Crystal & Space group & Method & Remark & Result & expt. \\
\hline
FeRbS$_2$ & C2, monoclinic & r²SCAN & - & max. atomic moment 3.45 μB; net magnetization 0.00 T; energy by which FM order is favored over the best competing order -412 meV per magnetic atom & FeRbS2 (C2/c): ordered moment = 1.8 μB (powder, for Fe, neutron diffraction) \\
Cs2Ni(PO4)(OH) & P21 & r²SCAN & the magnetic order is undecided & max. atomic moment 1.64 μB; net magnetization 0.13 T; energy by which FM order is favored over the best competing order 0.0 meV per magnetic atom & - \\
Ba2CrSbO6 & R3m & r²SCAN & - & max. atomic moment 2.32 μB; net magnetization 0.00 T; energy by which FM order is favored over the best competing order -117 meV per magnetic atom & - \\
Fe$_2$NiSbO$_6$ & P1, triclinic & r2SCAN+U & - & max. atomic moment 3.93 μB; net magnetization 0.76 T; energy by which FM order is favored over the best competing order -30 meV per magnetic atom & - \\
W$_2$EuNaO$_6$ & Imm2, orthorhombic & r²SCAN & - & max. atomic moment 6.74 μB; net magnetization 0.66 T; modulus of the electron spin polarization P(E$_F$) 8 %; energy by which FM order is favored over the best competing order 0.0 meV per magnetic atom & - \\
RuTiO$_4$ & I4$_1$md, tetragonal & r2SCAN+rVV10 & - & max. atomic moment 0.95 μB; net magnetization 0.00 T; modulus of the electron spin polarization P(E$_F$) 0.0 %; energy by which FM order is favored over the best competing order -128.6 meV per magnetic atom & - \\
CaTcO3 & Pnma & r2SCAN+rVV10 & - & max. atomic moment 1.52 μB; net magnetization 0.00 T; energy by which FM order is favored over the best competing order -248.1 meV per magnetic atom & - \\
VZr$_2$H$_6$ & I4/mmm, tetragonal & r²SCAN & - & max. atomic moment 1.43 μB; net magnetization 0.32 T; modulus of the electron spin polarization P(E$_F$) 9 %; energy by which FM order is favored over the best competing order 28.1 meV per magnetic atom & - \\
AuMn$_2$Ge & P4/mmm, tetragonal & r²SCAN & - & max. atomic moment 4.07 μB; net magnetization 0.00 T; modulus of the electron spin polarization P(E$_F$) 0.0 %; energy by which FM order is favored over the best competing order -23.3 meV per magnetic atom & - \\
pyrite-type MnSe2 & Pa-3 & HSE06 & - & max. atomic moment 4.49 μB; net magnetization 0.00 T; energy by which FM order is favored over the best competing order -59 meV per magnetic atom & ordered moment = 5 μB (cubic, for Mn, 4.2 K); MnSe2 (P-3m1): saturation moment per atom = 1.3 μB (monolayer, film, approximate, MBE-grown on GaSe-seeded GaAs) \\
Ti$_9$Fe$_5$O$_{26}$ & P-1, triclinic & r2SCAN+U & - & max. atomic moment 3.87 μB; net magnetization 0.11 T; energy by which FM order is favored over the best competing order -76 meV per magnetic atom & - \\
Fe$_2$CsF$_5$ & I4/mmm, tetragonal & r2SCAN+U & - & max. atomic moment 3.41 μB; net magnetization 0.00 T; energy by which FM order is favored over the best competing order -30 meV per magnetic atom & - \\
Na3CuFe2O6 & C2/m & r2SCAN+U & - & max. atomic moment 4.02 μB; net magnetization 0.00 T; energy by which FM order is favored over the best competing order -2 meV per magnetic atom & - \\
Mo$_2$CuCl$_7$ & P-1, triclinic & r2SCAN+rVV10 & - & max. atomic moment 1.61 μB; net magnetization 0.00 T & - \\
CrBa$_2$F$_6$ & I4/mmm, tetragonal & r²SCAN & the magnetic order is undecided & max. atomic moment 3.07 μB; net magnetization 0.33 T; modulus of the electron spin polarization P(E$_F$) 100 %; energy by which FM order is favored over the best competing order 0.2 meV per magnetic atom & - \\
Fe$_7$Ca$_2$O$_{11}$ & P-1, triclinic & r2SCAN+U & - & max. atomic moment 3.88 μB; net magnetization 0.00 T; energy by which FM order is favored over the best competing order -82 meV per magnetic atom & - \\
CuUP$_2$ & I4/mmm, tetragonal & r²SCAN & - & max. atomic moment 2.08 μB; net magnetization 0.39 T; modulus of the electron spin polarization P(E$_F$) 74 %; energy by which FM order is favored over the best competing order 11 meV per magnetic atom & net moment = 0.245 μB/atom (by magnetic measurements, on a single crystal) \\
CrO(OH) & R3m & r2SCAN+U & - & max. atomic moment 2.42 μB; net magnetization 0.00 T; energy by which FM order is favored over the best competing order -1 meV per magnetic atom & - \\
PtZnK$_2$F$_6$ & Fm-3m, cubic & r²SCAN & - & max. atomic moment 1.31 μB; net magnetization 0.00 T; energy by which FM order is favored over the best competing order -31 meV per magnetic atom & - \\
NbSr$_2$HO$_3$ & Immm, orthorhombic & r²SCAN & - & max. atomic moment 0.53 μB; net magnetization 0.00 T; energy by which FM order is favored over the best competing order -186 meV per magnetic atom & - \\
Cm6WO12 & R-3 & r²SCAN & - & max. atomic moment 6.29 μB; net magnetization 0.00 T; energy by which FM order is favored over the best competing order -28 meV per magnetic atom & - \\
CrSrKF$_6$ & P31c, trigonal & r2SCAN+U & the magnetic order is undecided & max. atomic moment 2.39 μB; net magnetization 0.28 T; energy by which FM order is favored over the best competing order 0.0 meV per magnetic atom & - \\
VTiO$_4$ & Cmc2$_1$, orthorhombic & r2SCAN+rVV10 & the magnetic order is undecided & max. atomic moment 0.83 μB & - \\
MnAgCl$_3$ & Cmcm, orthorhombic & r²SCAN & - & max. atomic moment 4.43 μB; net magnetization 0.00 T; energy by which FM order is favored over the best competing order -14 meV per magnetic atom & - \\